DFT results

Formula; Space group; System; Method; Remark; Result; experiment
Bi₂Sb₂S₃Se₃; Pmc2₁, no. 26; 2D sheet, thickness of 2 layers; r²SCAN+D3(BJ)+SOC; doubtful; CBM depth below vacuum 4.59 eV; -
(010) FrCuAs surface; C2/m, no. 12; t_film = 6.2 Å; r²SCAN+D3(BJ)-ATM+SOC; -; ionisation energy 3.08 eV; -
RbCaCO₃F; P6̄m2, no. 187; -; PBEsol; -; cell volume per atom 14.8 Å3/atom; RbCaCO3F (P-62m): volume 15.51 Å³/atom (293 K, diffraction)
V₂Sn₃S₁₀; C2/m, no. 12; 2D sheet, 1-layer slab; r²SCAN+D3(BJ); -; ionisation energy 6.53 eV; -